First-principles data

MoO2 [Pa-3]; PBEsol; elastic constant C44 118.2 GPa; largest spin moment on one atom 1.656 μB; Poisson's ratio (Hill average) 0.315; longitudinal speed of sound in a polycrystal 7.753 km/s; transverse speed of sound in a polycrystal 4.032 km/s; elastic Debye temperature 618.9 K
W₃Se₄ [#176]; PBEsol; elastic constant C44 68.21 GPa; Poisson's ratio (Hill average) 0.254; longitudinal speed of sound in a polycrystal 3.653 km/s; transverse speed of sound in a polycrystal 2.099 km/s; elastic Debye temperature 256.8 K
Zn₂STe [#122]; PET-MAD-S 1.6+D3(BJ) (machine-learned potential); elastic constant C44 39.54 GPa; Poisson's ratio (Hill average) 0.300; longitudinal speed of sound in a polycrystal 4.372 km/s; transverse speed of sound in a polycrystal 2.337 km/s; elastic Debye temperature 272.3 K
In₂Co [#225]; r²SCAN (remark: doubtful: a missing or small moment may come from starting with too little spin, or none); elastic constant C44 36.75 GPa
Ni₃PdFeCu₃ [#99]; EAM (force field); elastic constant C44 86.96 GPa; Poisson's ratio (Hill average) 0.318; longitudinal speed of sound in a polycrystal 4.792 km/s; transverse speed of sound in a polycrystal 2.474 km/s; elastic Debye temperature 361.0 K
RuRb₂F₆ [#164], constrained to the Cs₂RuF₆ lattice; PBEsol; elastic constant C44 -0.46 GPa; largest spin moment on one atom 1.266 μB
Al₆Cu₃Ru [#156]; PET-OMat-S (machine-learned potential); elastic constant C44 59.76 GPa; Poisson's ratio (Hill average) 0.267; longitudinal speed of sound in a polycrystal 6.266 km/s; transverse speed of sound in a polycrystal 3.533 km/s; elastic Debye temperature 473.0 K
RuSrBa₂S₆ [#87]; MACE-MPA-0 (machine-learned potential); elastic constant C44 17.05 GPa; Poisson's ratio (Hill average) 0.421
ZnAl2SnO6 [R3], R3 order with 77% unlike pairs; rigid-ion Morse (force field); elastic constant C44 77.82 GPa; highest zone-centre vibration of the computed cell 852.8 cm⁻¹; energy relative to the R3 order with 100% unlike pairs 2.360 meV/atom; Poisson's ratio (Hill average) 0.308; longitudinal speed of sound in a polycrystal 7.693 km/s; transverse speed of sound in a polycrystal 4.050 km/s
LaNiO6I [P312]; CHGNet 0.3.0 (machine-learned potential); elastic constant C44 34.84 GPa; Poisson's ratio (Hill average) 0.375; longitudinal speed of sound in a polycrystal 5.152 km/s; transverse speed of sound in a polycrystal 2.301 km/s; elastic Debye temperature 322.2 K
Cd2Zn2S3Se [P3m1]; PET-MAD-S 1.6 (machine-learned potential); elastic constant C44 18.74 GPa; Poisson's ratio (Hill average) 0.341; longitudinal speed of sound in a polycrystal 4.388 km/s; transverse speed of sound in a polycrystal 2.153 km/s; elastic Debye temperature 252.4 K
NbRu2Zn [Fm-3m]; r²SCAN; elastic constant C44 112.3 GPa; Poisson's ratio (Hill average) 0.329; longitudinal speed of sound in a polycrystal 5.859 km/s; transverse speed of sound in a polycrystal 2.960 km/s; elastic Debye temperature 404.7 K
LuGa3 [I4/mmm]; PET-OMat-S (machine-learned potential); elastic constant C44 43.89 GPa; Poisson's ratio (Hill average) 0.319; longitudinal speed of sound in a polycrystal 3.522 km/s; transverse speed of sound in a polycrystal 1.815 km/s; elastic Debye temperature 225.9 K; vs experiment: LuGa3 (cubic AuCu3-type, Pm-3m): Debye temperature = 232 K (single crystal, calorimetric, specific heat)
Sr₂Ra₂SiGe [#115], constrained to the Ba₂Sr₂SiGe lattice; PBEsol; elastic constant C44 7.37 GPa; Poisson's ratio (Hill average) 0.317; longitudinal speed of sound in a polycrystal 2.833 km/s; transverse speed of sound in a polycrystal 1.467 km/s; elastic Debye temperature 144.6 K
AlPtFe₂C [#123]; PET-OMat-S (machine-learned potential); elastic constant C44 30.51 GPa; Poisson's ratio (Hill average) 0.336; longitudinal speed of sound in a polycrystal 5.175 km/s; transverse speed of sound in a polycrystal 2.571 km/s; elastic Debye temperature 376.5 K
Al₃Ga₅Te₃Se₅ [#156]; MACE-MPA-0+D3(BJ) (machine-learned potential); elastic constant C44 12.61 GPa; Poisson's ratio (Hill average) 0.266
Ti₃GeN₂ [#194]; MACE-MPA-0 (machine-learned potential); elastic constant C44 139.2 GPa; Poisson's ratio (Hill average) 0.239; longitudinal speed of sound in a polycrystal 8.082 km/s; transverse speed of sound in a polycrystal 4.731 km/s; elastic Debye temperature 686.2 K
TiNb2AlC2 [P63/mmc]; MACE-MPA-0 (machine-learned potential); elastic constant C44 135.7 GPa; Poisson's ratio (Hill average) 0.259; longitudinal speed of sound in a polycrystal 8.101 km/s; transverse speed of sound in a polycrystal 4.623 km/s; elastic Debye temperature 648.0 K
AgCuAu3Sn3 [P3m1]; PET-OMat-S (machine-learned potential); elastic constant C44 25.84 GPa; Poisson's ratio (Hill average) 0.404
NiRh₄Zr₃ [#123]; PET-OMat-S (machine-learned potential); elastic constant C44 53.69 GPa; Poisson's ratio (Hill average) 0.406; longitudinal speed of sound in a polycrystal 4.660 km/s; transverse speed of sound in a polycrystal 1.850 km/s; elastic Debye temperature 245.1 K
Hg₂Cd₂KAs₃ [#166]; MACE-MPA-0 (machine-learned potential); elastic constant C44 8.59 GPa; Poisson's ratio (Hill average) 0.290; longitudinal speed of sound in a polycrystal 2.446 km/s; transverse speed of sound in a polycrystal 1.329 km/s; elastic Debye temperature 145.7 K
BiPb₂I [#166]; r²SCAN; elastic constant C44 21.51 GPa; Poisson's ratio (Hill average) 0.280; longitudinal speed of sound in a polycrystal 2.525 km/s; transverse speed of sound in a polycrystal 1.396 km/s; elastic Debye temperature 138.1 K
Ca2AgPd3Al4 [P-4m2]; PET-OMAD-S (machine-learned potential); elastic constant C44 28.51 GPa; Poisson's ratio (Hill average) 0.385; longitudinal speed of sound in a polycrystal 4.601 km/s; transverse speed of sound in a polycrystal 1.988 km/s; elastic Debye temperature 251.1 K
Al₆CuAgIr₂ [#156]; MACE-MPA-0 (machine-learned potential); elastic constant C44 56.40 GPa; Poisson's ratio (Hill average) 0.293; longitudinal speed of sound in a polycrystal 5.250 km/s; transverse speed of sound in a polycrystal 2.841 km/s; elastic Debye temperature 374.3 K
CdMgC₂O₆ [#148], constrained to the MgFeC₂O₆ lattice; MACE-MPA-0 (machine-learned potential); elastic constant C44 49.66 GPa; Poisson's ratio (Hill average) 0.336; longitudinal speed of sound in a polycrystal 7.123 km/s; transverse speed of sound in a polycrystal 3.537 km/s; elastic Debye temperature 550.6 K
Rh₄VTi₃ [#139]; r²SCAN (remark: doubtful); elastic constant C44 76.41 GPa; Poisson's ratio (Hill average) 0.351; longitudinal speed of sound in a polycrystal 5.838 km/s; transverse speed of sound in a polycrystal 2.800 km/s; elastic Debye temperature 384.2 K
ZnCu₂IrSc₄ [#166]; PET-OMAD-S (machine-learned potential); elastic constant C44 38.75 GPa; Poisson's ratio (Hill average) 0.306; longitudinal speed of sound in a polycrystal 4.832 km/s; transverse speed of sound in a polycrystal 2.556 km/s; elastic Debye temperature 332.1 K
Ga₅FeRu₄ [#123]; PET-OMat-S (machine-learned potential); elastic constant C44 75.37 GPa; Poisson's ratio (Hill average) 0.323; longitudinal speed of sound in a polycrystal 5.060 km/s; transverse speed of sound in a polycrystal 2.589 km/s; elastic Debye temperature 360.7 K
IrRh6In [P4/mmm]; PBEsol; elastic constant C44 148.4 GPa; Poisson's ratio (Hill average) 0.280; longitudinal speed of sound in a polycrystal 5.721 km/s; transverse speed of sound in a polycrystal 3.161 km/s; elastic Debye temperature 432.7 K
Pd₉Cr₂Ti [#123]; MACE-MPA-0 (machine-learned potential); elastic constant C44 96.76 GPa; Poisson's ratio (Hill average) 0.295; longitudinal speed of sound in a polycrystal 5.075 km/s; transverse speed of sound in a polycrystal 2.736 km/s; elastic Debye temperature 367.1 K
Zr₃HfS₆Se₂ [#166]; MACE-MPA-0+D3(BJ) (machine-learned potential); elastic constant C44 29.56 GPa; Poisson's ratio (Hill average) 0.255; longitudinal speed of sound in a polycrystal 4.262 km/s; transverse speed of sound in a polycrystal 2.444 km/s; elastic Debye temperature 283.3 K
Al₂TaZr₃C₂ [#164]; PET-MAD-S 1.6 (machine-learned potential); elastic constant C44 102.4 GPa; Poisson's ratio (Hill average) 0.203; longitudinal speed of sound in a polycrystal 6.298 km/s; transverse speed of sound in a polycrystal 3.846 km/s; elastic Debye temperature 496.1 K